Task: estimate the HSE06 result for BaZnS2O8 in R-3.
Answer: theoretical band-gap energy 7.4 eV

Task: estimate the HSE06 result for Na2GaAlO4 in I-4 (remark: without LO-TO splitting).
Answer: ω_max(Γ) 780 cm-1

Q: What does HSE06 give for Sc₂MoAlGa₂ in No. 12?
A: The K0 is 117 GPa.

Q: What does HSE12 give for TiNbAl₄ in No. 38?
A: The density of states within about 0.2 eV of the Fermi energy is 0.287 states/eV per atom.

Task: estimate the HSE06 result for dinickel boride in No. 194 (lattice parameters set to Pt₂B values).
Answer: lowest zone-center optical phonon frequency (negative if imaginary) -60.01 cm-1

Task: estimate the PBEsol result for Cd2ZrO4 in Pbam.
Answer: lowest zone-center optical phonon frequency (negative if imaginary) 59.64 cm-1, relative permittivity εr (electronic contribution, averaged over directions) 5.431 and isotropically averaged refractive index n(λ → ∞) 2.330

Q: What does PBEsol give for CsMgAuTe₂ in No. 67?
A: The Debye temperature derived from elastic moduli is 115.9 K.

Task: estimate the HSE06 result for Hf₃Bi in No. 223 (remark: doubtful: it includes the strain energy of another functional's geometry).
Answer: ΔEf -0.1 eV/atom

Task: estimate the HSE06 result for Sc3Cu2Zn3 in P-62m (on the lattice of Sc3Pd2Zn3).
Answer: density of states within about 0.2 eV of the Fermi energy 0.696 states/eV per atom

Task: estimate the PBEsol result for SrOs₂O₆ in No. 162 (remark: doubtful: differences from other cells or methods may come from unequal k-meshes, smearings or other settings).
Answer: lowest zone-center optical phonon frequency (negative if imaginary) 103.1 cm-1

Q: What does HSE06 give for MgCd₂C₃N₆ in No. 12?
A: The theoretical band-gap energy is 3.7 eV.

Q: What does HSE06 give for Ba₂OsInO₆ in No. 225 (remark: not the ground state)?
A: The mean atomic volume is 14 Å^3/atom.

Task: estimate the HSE06 result for PoAlGaTe₄ in No. 82.
Answer: theoretical smallest direct gap 2.207 eV

Q: What does HISS give for Sn₃Ge₂Si in No. 119?
A: The theoretical band-gap energy is 0.8 eV.

Q: What does r²SCAN give for Ag₂GaAlSe₄ in No. 121?
A: The calculated density is 5.279 g/cc, the mean distance to the closest neighbouring atom is 2.475 angstrom, the a-axis length is 5.579 angstrom, the c is 12.70 angstrom and the average Ag-site bond length (4 nearest neighbors) is 2.645 angstrom.

Q: What does HSE06 give for La3YO in Pm-3m (on the lattice of La3InO) (remark: doubtful)?
A: The density of states within about 0.2 eV of the Fermi energy is 0.679 states/eV per atom.

Q: What does HSE06 give for Mg₂GeSn in No. 139?
A: The K0 is 54 GPa.

Task: estimate the MACE-MPA-0 (machine-learned potential) result for Mn₂NiPt₉ in No. 164.
Answer: mean atomic volume 15 Å^3/atom

Task: estimate the SCAN0 result for zinc-blende gallium(III) antimonide.
Answer: theoretical smallest direct gap 1.414 eV
Experiment gives GaSb (F-43m) a band gap of 0.7 eV (sphalerite).

Q: What does PBEsol give for Ni3In in Pm-3m?
A: The mean atomic volume is 12 Å^3/atom.

Task: estimate the HSE06 result for In₂GaAsBi₂ in No. 119 (lattice parameters set to In₂GaAsSb₂ values).
Answer: theoretical band-gap energy 0.0 eV

Q: What does HSE06 give for Sr3La3P3TeSe2 in Cm (remark: doubtful: it includes the strain energy of another functional's geometry)?
A: The mixing energy relative to SrLaPSe and SrLaPTe in the R3m structure is 8.470 meV/atom.

Task: estimate the WC result for Pb3Hg2Se3Te2 in Cm (on the lattice of Cd3Hg2Se3Te2).
Answer: theoretical band-gap energy 0.7 eV

Task: estimate the r²SCAN result for SnPtTe4 in P2/m.
Answer: calculated density 7.947 g/cc, mean distance to the closest neighbouring atom 2.803 angstrom, a-axis length 5.246 angstrom, b 4.097 angstrom, c 8.041 angstrom and angle between the a and c axes of the conventional cell 94.93 degrees

Q: What does r2SCAN+rVV10 give for tin(II) oxide in No. 186?
A: The mean atomic volume is 17 Å^3/atom.
In experiments on SnO (P4/nmm), the volume is 17.46 Å³/atom (diffraction).

Task: estimate the PET-OMAD-S (machine-learned potential) result for BaHN in No. 107.
Answer: elastic stiffness c44 5.39 GPa, Voigt-Reuss-Hill Poisson ratio ν_VRH 0.347, polycrystalline longitudinal sound velocity 3.641 km/s, transverse elastic wave velocity in the polycrystal 1.763 km/s and Debye temperature derived from elastic moduli 229.3 K

Task: estimate the LDA result for PtLi₂In in No. 123.
Answer: density of states within about 0.2 eV of the Fermi energy 0.350 states/eV per atom and Fermi velocity averaged over the Fermi surface 8.003 10⁵ m/s

Q: What does PBEsol give for MgIn₂PbCl₆ in No. 146?
A: The isotropic shear modulus μ (Hill approximation) is 6.24 GPa, the Young's modulus E in the Hill approximation is 17.23 GPa, the elastic stiffness c11 is 41.31 GPa, the elastic stiffness c12 is 31.02 GPa and the elastic stiffness c13 is 20.08 GPa.

Task: estimate the PBEsol result for Cs₂ZnH₄ in No. 139.
Answer: ΔEf -0.2 eV/atom

Q: What does r2SCAN+D3(BJ) give for BiAsTe₂S in No. 10?
A: The hole effective mass (harmonic mean over directions) is 0.293 m₀.

Q: What does MACE-MPA-0 (machine-learned potential) give for MgZr₂Sn in No. 139?
A: The K0 is 96 GPa.

Q: What does PBEsol give for AuRh in No. 187 (lattice parameters set to IrRh values)?
A: The lowest zone-center optical phonon frequency (negative if imaginary) is 94.33 cm-1.